Simulation summary

HSE06 hybrid DFT gives YNi2B2C (I4/mmm) (+2.4% biaxial strain in the (100) plane) a calculated E_g of 0.00 eV. When unstrained YNi2B2C (I4/mmm) is measured, the band gap is 0 eV (a metal, no gap). GFN1-xTB (tight binding) predicts that In₂Al₂As₃Sb (R3m) has a mean atomic volume of 25.2 Å³/atom.